First-principles data

Within r2SCAN+rVV10, tetragonal Cs2PbI3Br in No. 107 is found to have an atomic volume of 51.5 Å3/atom.
Within DFT-r2SCAN, a chemically disordered alloy of NixCo1−xAl (x = 0.233) in No. 221 is found to have an atomic volume of 11.5 Å3/atom.
Experiment gives AlTaO4 (C2/m) a volume of 11.73 Å³/atom (diffraction). monoclinic aluminium tantalate in No. 12 was studied in DFT-r2SCAN, where its atomic volume equals 11.8 Å3/atom.
Experiment gives Cu3SbS4 (I-42m) a volume of 19.49 Å³/atom (diffraction). enargite-type Cu3SbS4 was studied in DFT-r2SCAN, where its atomic volume equals 19.4 Å3/atom.
A chemically disordered alloy of Sc5Si1.5Sn1.5 in No. 193 was studied in DFT-r2SCAN, where its atomic volume equals 21.5 Å3/atom.
A random alloy of B0.967Ga0.033P in P63mc was studied in DFT-r2SCAN, where its atomic volume equals 11.9 Å3/atom.
A random alloy of Sc0.233Ca0.767Si in Cmcm was studied in DFT-r2SCAN, where its atomic volume equals 22.2 Å3/atom.
Within DFT-r2SCAN, a chemically disordered alloy of CrFeB in No. 140 is found to have an atomic volume of 9.2 Å3/atom.
Within DFT-r2SCAN, a chemically disordered alloy of AlxRh1−xP (x = 0.633) in No. 216 is found to have an atomic volume of 19.4 Å3/atom.
monoclinic barium strontium oxide BaSr5O6 in No. 12 was studied in DFT-r2SCAN, where its atomic volume equals 17.9 Å3/atom.
A chemically disordered alloy of Cu2ZrIn0.75Al0.25 in No. 225 was studied in DFT-r2SCAN, where its atomic volume equals 15.9 Å3/atom.
Experiment gives ScS (Fm-3m) a volume of 17.23 Å³/atom (diffraction). Within DFT-r2SCAN, rock-salt scandium monosulphide in No. 225 is found to have an atomic volume of 17.7 Å3/atom.
Within DFT-r2SCAN, a chemically disordered alloy of ZnGexSi1−xP2 (x = 0.75) in No. 122 is found to have an atomic volume of 19.6 Å3/atom.
Within DFT-r2SCAN, chalcopyrite InGaP2 is found to have an atomic volume of 22.8 Å3/atom.
monoclinic calcium silver rhodium chloride CaAg2RhCl8 in No. 10 was studied in r2SCAN+rVV10, where its atomic volume equals 23.4 Å3/atom.
Within DFT-r2SCAN, Sr2CuOsO6 in I4/m is found to have an atomic volume of 12.3 Å3/atom.
monoclinic palladium(II) sulfite in No. 12 was studied in r2SCAN+rVV10, where its atomic volume equals 13.9 Å3/atom.
A chemically disordered alloy of CaVxTi1−xO3 (x = 0.625) in No. 62 was studied in r2SCAN+U, where its atomic volume equals 10.9 Å3/atom.
A chemically disordered alloy of Mo2.25V0.75Ge in No. 223 was studied in DFT-r2SCAN, where its atomic volume equals 14.6 Å3/atom.
A chemically disordered alloy of Co2Mn0.75Ti0.25Sn in No. 225 was studied in DFT-r2SCAN, where its atomic volume equals 13.4 Å3/atom.
A chemically disordered alloy of (SrxCa1−x)2CuO3 (x = 0.9) in No. 71 was studied in DFT-r2SCAN, where its atomic volume equals 14.3 Å3/atom.
Within DFT-r2SCAN, a random alloy of Ni3Si0.25Fe0.75 in Pm-3m is found to have an atomic volume of 10.8 Å3/atom.
Within DFT-r2SCAN, tetragonal intermetallic ScHf2Fe3 in No. 123 is found to have an atomic volume of 15.1 Å3/atom.
Within DFT-r2SCAN, a random alloy of Nb0.25Ta0.75B2 in P6/mmm is found to have an atomic volume of 9.1 Å3/atom.